Simulation summary

When half-Heusler MgPtSb (F-43m) is calculated with DFT-PBE, the enthalpy of formation is -0.71 eV atom⁻¹.

When Ga3PAs2 (P3m1) (biaxially strained by +1% in the (0001) plane) is calculated with GW (G0W0 from PBEsol), the calculated bandgap energy is 1.04 eV.

We ran DFT-PBE on MoAg6 (Fm-3m) (-1.5% uniaxial strain along [111]) and found that its average DOS within approximately ±0.2 eV of the Fermi level is 0.468 states/eV per atom, its near-EF spin polarization is -3.64 % and its maximum site-projected spin moment is 2.984 μ_B.

When cubic perovskite yttrium orthoaluminate (Pm-3m) (pressure: 15 GPa) is calculated with HSE06@PBE, the calculated lowest direct band-gap energy E_dir is 5.450 eV.

When cubic calcium stannate is calculated with GW (G0W0 from PBE), the calculated bandgap energy is 2.83 eV. In experiments on CaSnO3 (perovskite, Pnma), the optical gap is 4.44 eV.

When Ti2PtNiSi4 (Pm) (biaxially strained by +0.5% in the (001) plane) is calculated with DFT-PBEsol, the average DOS within approximately ±0.2 eV of the Fermi level is 0.305 states/eV per atom.

We ran SevenNet-l3i5 (machine-learned potential) on Y2O3 (R-3c) and found that its V/N is 15.0 A^3/atom. When Y2O3 (Ia-3) is measured, the volume is 14.81 Å³/atom (diffraction).

When a sheet of VOBr (+1% biaxial strain in its plane) is calculated with PET-OMat-S (machine-learned potential), the total energy per atom referenced to zero strain is 1.827 meV per atom and the mean in-plane stress (σxx + σyy)/2 (negative in compression) is 1.283 N/m.

We ran PBE+U on NaMgVO4 (Cmcm) and found that its maximum site-projected spin moment is 0.000 μ_B.

We ran DFT (r2SCAN) on zirconium disulfide (Pca21) (+0.75% [100] uniaxial strain) and found that its calculated lowest direct band-gap energy E_dir is 1.479 eV.

We ran PET-MAD-S 1.6 (machine-learned potential) on Nb2Zr2C3N (R-3m) (remark: without LO-TO splitting) and found that its maximum zone-center phonon frequency (no LO-TO splitting) is 637 cm^-1.

When diamond-cubic Ge (Fd-3m) is calculated with PET-MAD-S 1.6 (machine-learned potential), the V/N is 23.0 A^3/atom. Measurements on it find a volume of 22.64 Å³/atom (298 K, diffraction).

We ran DFT-PBE on Ba3HfTi2O9 (P4mm) and found that its V/N is 13.8 A^3/atom.

When Tl2FeNiO4 (C2/c) is calculated with PBE+U, the a-axis lattice constant is 9.436 Å, the unit cell dimension b is 9.557 Å, the unit cell dimension c is 6.648 Å and the angle between the a and c axes of the conventional cell is 133.4 °.

When β-HGaO2 (Pmn21) (+2% biaxial strain in the (001) plane, other dimensions held) is calculated with HSE06@PBE, the calculated bandgap energy is 4.61 eV. Measurements on HGaO2 (Pnma) find a band gap of 4.9 eV (nanostructure, UV-vis absorption).

We ran DFT (r2SCAN) on Na2Li3Fe5O10 (P-1) and found that its magnetization M is 0.25 μB per atom.

We ran GFN1-xTB (tight binding) on 3R-molybdenum diselenide (biaxially strained by -0.75% in the (0001) plane) (remark: doubtful: it relaxed to a cell whose proportions differ from the given one's by over 8%; without LO-TO splitting) and found that its maximum zone-center phonon frequency (no LO-TO splitting) is 293 cm^-1. In experiments on MoSe2 (monolayer, P63/mmc), the highest zone-centre phonon is 355.1 cm⁻¹ (monolayer, 4 K, near-resonant Raman).

When BaAu2 (P6/mmm) is calculated with PBE+D3(BJ), the enthalpy of formation is -0.68 eV atom⁻¹.

We ran DFT-PBEsol on Al5As4Sb (R3m) (-0.8% [0001] uniaxial strain) and found that its reciprocal of the direction-averaged inverse hole effective mass is 0.271 m₀, its total energy per atom referenced to zero strain is 0.587 meV per atom and its uniaxial stress (+ tensile, − compressive) is -0.937 GPa.

When CsYHgSe3 (Cmcm) ((001) biaxial strain, ε∥ = +2%, ε⊥ = 0) is calculated with DFT-PBEsol, the conduction-band effective mass is 0.21 m₀.

We ran DFT-PBE on Ca2AlTaO6 (P4/mmm) (remark: doubtful) and found that its reciprocal of the direction-averaged inverse hole effective mass is 1.196 m₀.

We ran DFT-PBEsol on an ultrathin sheet of Sc2BiSbSe4Te2 (+2% in-plane biaxial strain) and found that its reciprocal of the direction-averaged inverse hole effective mass is 0.399 m₀, its total energy per atom referenced to zero strain is 5.838 meV per atom and its mean in-plane stress (σxx + σyy)/2 (negative in compression) is 1.659 N/m.

When Mg3Cd2Zn3O8 (P3m1) (uniaxially strained by +3% along [1-100], zero transverse strain) is calculated with DFT-PBE, the nearest-neighbor distance averaged over all atoms is 2.028 Å, the shortest O–neighbor distance in the first coordination shell is 1.996 Å and the largest O–ligand distance in the first coordination shell is 2.258 Å.

We ran DFT (LDA) on an ultrathin sheet of Ge2SeTe and found that its calculated lowest direct band-gap energy E_dir is 0.707 eV.